Relaxed structures from a DFT study of Nb on Pb's site in PbSe (Fm-3m)

They can include metastable forms and reference structures, such as a clean host or a free molecule. Learned potentials proposed many of the starting structures, and made any amorphous part.

A periodic cell (NbPb26Se27, charge +2, net moment 1 μB), relaxed in DD-RSH-CAM:
54
Lattice="9.2109 0 -9.2109 0 9.2109 -9.2109 9.2109 9.2109 0" pbc="T T T"
Se 9.227 9.209 -15.699
Se 12.286 12.281 -15.355
Se 15.384 15.357 -15.391
Pb 9.224 6.167 -15.335
Pb 9.223 12.256 -15.34
Pb 15.348 12.29 -15.348
Pb 12.31 15.346 -15.331
Se 9.192 6.137 -12.272
Se 6.141 9.205 -12.286
Pb 9.213 9.215 -12.32
Se 12.24 9.21 -12.251
Se 9.193 12.28 -12.27
Pb 12.292 12.292 -12.292
Se 15.346 12.269 -12.295
Pb 15.332 15.34 -12.309
Se 12.247 15.359 -12.257
Se 9.209 2.591 -9.219
Se 6.158 6.134 -9.235
Se 12.265 6.141 -9.2
Pb 3.094 6.167 -9.207
Pb 9.22 6.215 -9.207
Pb 15.343 6.167 -9.22
Se 2.73 9.21 -9.205
Pb 6.108 9.214 -9.217
Se 9.213 9.215 -9.216
Pb 12.323 9.212 -9.211
Se 15.691 9.211 -9.231
Pb 9.214 12.222 -9.215
Pb 3.089 12.257 -9.206
Se 6.157 12.28 -9.236
Se 12.263 12.285 -9.201
Pb 15.339 12.258 -9.219
Se 9.214 15.825 -9.217
Se 6.174 3.062 -6.18
Se 9.229 6.14 -6.165
Se 6.181 9.209 -6.185
Se 12.281 9.215 -6.151
Se 9.23 12.283 -6.165
Pb 6.142 0 -6.142
Pb 3.101 3.083 -6.117
Pb 6.141 6.132 -6.135
Se 3.076 6.15 -6.142
Pb 3.098 9.214 -6.122
Pb 9.217 9.211 -6.106
Pb 3.078 0.001 -3.075
Pb 6.123 3.078 -3.095
Pb 3.084 6.132 -3.079
Se 6.136 6.139 -3.082
Pb 9.21 6.168 -3.086
Pb 6.12 9.209 -3.096
Pb 9.209 12.258 -3.09
Se 3.037 3.062 -3.046
Se 9.196 9.212 -2.739
Nb 9.211 9.208 -0.007

A periodic cell (NbPb26Se27, charge +1), relaxed in DD-RSH-CAM:
54
Lattice="9.2109 0 -9.2109 0 9.2109 -9.2109 9.2109 9.2109 0" pbc="T T T"
Se 9.25 9.256 -15.624
Pb 12.245 9.206 -15.376
Pb 15.32 12.284 -15.381
Se 12.327 12.3 -15.297
Se 15.405 15.384 -15.331
Pb 9.168 9.19 -12.377
Pb 15.298 9.209 -12.327
Pb 12.243 12.284 -12.3
Pb 15.287 15.321 -12.334
Se 9.229 6.172 -12.227
Se 6.185 9.217 -12.232
Se 12.315 9.229 -12.22
Se 9.233 12.308 -12.228
Se 15.394 12.286 -12.234
Se 12.294 15.386 -12.219
Pb 9.171 6.005 -9.258
Pb 9.154 12.127 -9.265
Se 9.259 2.697 -9.163
Pb 12.241 3.061 -9.227
Se 6.196 6.175 -9.188
Se 12.307 6.181 -9.158
Nb 0.038 9.196 -9.18
Pb 6.052 9.194 -9.244
Se 9.212 9.163 -9.209
Pb 12.222 9.187 -9.244
Se 15.823 9.244 -9.16
Se 2.784 9.255 -9.17
Pb 15.329 12.25 -9.249
Se 6.195 12.308 -9.184
Pb 12.251 15.337 -9.24
Se 12.306 12.304 -9.149
Se 9.275 15.812 -9.142
Pb 9.182 3.05 -6.184
Pb 6.093 6.112 -6.16
Pb 9.168 9.185 -6.207
Pb 15.313 9.192 -6.167
Pb 12.256 12.276 -6.155
Pb 9.168 15.334 -6.165
Se 6.205 3.081 -6.116
Pb 12.259 6.131 -6.15
Se 3.109 6.183 -6.095
Se 9.256 6.179 -6.111
Se 6.2 9.232 -6.099
Se 12.332 9.252 -6.083
Se 9.267 12.306 -6.113
Pb 6.083 3.071 -3.117
Pb 3.04 6.109 -3.106
Pb 9.167 6.127 -3.094
Pb 12.25 9.197 -3.094
Pb 9.166 12.255 -3.091
Se 3.089 3.078 -2.998
Se 6.171 6.153 -3.031
Se 9.261 9.252 -2.596
Pb 6.113 6.126 -0.032

A periodic cell (NbPb26Se27, charge +1, net moment 2 μB), relaxed in DD-RSH-CAM:
54
Lattice="9.2109 0 -9.2109 0 9.2109 -9.2109 9.2109 9.2109 0" pbc="T T T"
Nb 9.241 9.225 -18.388
Se 9.254 9.233 -15.595
Pb 12.256 9.214 -15.365
Pb 15.313 12.277 -15.381
Se 12.335 12.295 -15.296
Se 15.413 15.379 -15.322
Pb 9.175 9.187 -12.351
Pb 12.242 12.277 -12.312
Pb 15.302 15.329 -12.323
Se 9.237 6.163 -12.21
Se 6.185 9.219 -12.231
Se 12.301 9.229 -12.209
Se 9.244 12.282 -12.211
Se 15.395 12.284 -12.233
Se 12.306 15.379 -12.216
Pb 9.162 6.059 -9.255
Pb 9.158 12.18 -9.26
Se 9.255 2.752 -9.163
Pb 12.226 3.057 -9.24
Se 6.206 6.163 -9.181
Se 12.313 6.175 -9.157
Se 2.815 9.234 -9.165
Pb 6.067 9.188 -9.239
Se 9.219 9.188 -9.197
Pb 12.259 9.192 -9.236
Se 15.717 9.23 -9.178
Se 6.205 12.284 -9.175
Se 12.306 12.292 -9.154
Pb 15.319 12.25 -9.246
Pb 12.21 15.345 -9.241
Se 9.257 15.746 -9.161
Pb 9.174 3.054 -6.19
Pb 6.099 6.125 -6.171
Pb 12.25 6.127 -6.162
Pb 9.177 9.191 -6.155
Pb 15.322 9.202 -6.176
Pb 12.246 12.285 -6.166
Pb 9.173 15.344 -6.206
Se 6.203 3.079 -6.11
Se 3.119 6.178 -6.089
Se 9.262 6.177 -6.106
Se 6.209 9.228 -6.117
Se 12.327 9.237 -6.094
Se 9.265 12.291 -6.114
Pb 6.087 3.065 -3.115
Pb 3.03 6.127 -3.103
Pb 9.166 6.144 -3.072
Pb 6.109 9.191 -3.095
Pb 12.234 9.202 -3.093
Pb 9.166 12.248 -3.099
Se 3.097 3.08 -3.003
Se 6.176 6.153 -3.03
Se 9.239 9.229 -2.708
Pb 6.133 6.143 -0.036

A periodic cell (NbPb26Se27, charge +2, net moment 1 μB), relaxed in DD-RSH-CAM:
54
Lattice="9.2109 0 -9.2109 0 9.2109 -9.2109 9.2109 9.2109 0" pbc="T T T"
Se 9.195 9.209 -15.735
Pb 12.275 9.214 -15.352
Se 12.281 12.267 -15.367
Se 15.372 15.36 -15.381
Pb 6.13 9.211 -15.318
Pb 15.354 12.3 -15.334
Pb 12.297 15.329 -15.344
Pb 9.221 3.073 -12.253
Se 9.199 6.151 -12.267
Se 6.13 9.202 -12.289
Pb 9.237 9.214 -12.296
Se 12.272 9.207 -12.286
Se 9.199 12.253 -12.269
Pb 12.3 12.297 -12.295
Se 15.347 12.252 -12.285
Pb 15.35 15.323 -12.297
Pb 9.218 15.353 -12.264
Se 12.257 15.357 -12.273
Se 9.204 2.662 -9.216
Pb 6.173 3.078 -9.201
Pb 12.266 3.073 -9.214
Se 6.154 6.14 -9.226
Se 12.264 6.143 -9.218
Pb 9.221 6.177 -9.211
Se 2.652 9.207 -9.23
Pb 6.143 9.215 -9.194
Se 9.211 9.217 -9.214
Pb 12.29 9.215 -9.235
Se 15.771 9.208 -9.2
Se 6.151 12.268 -9.225
Pb 9.22 12.299 -9.21
Se 12.264 12.277 -9.215
Pb 6.164 15.348 -9.206
Pb 12.271 15.355 -9.222
Se 9.208 15.737 -9.219
Se 6.161 3.054 -6.17
Pb 9.222 3.077 -6.162
Se 3.071 6.161 -6.156
Se 9.219 6.162 -6.178
Se 6.152 9.208 -6.159
Se 12.286 9.215 -6.152
Se 9.22 12.259 -6.176
Pb 9.216 15.354 -6.159
Pb 3.09 3.102 -6.127
Pb 6.139 6.125 -6.13
Pb 9.204 9.217 -6.125
Se 3.045 3.055 -3.062
Pb 6.143 3.095 -3.08
Pb 3.082 6.129 -3.088
Se 6.134 6.148 -3.075
Pb 6.161 9.21 -3.075
Pb 12.299 9.209 -3.103
Se 9.216 9.205 -2.723
Nb 9.213 9.205 -0.017
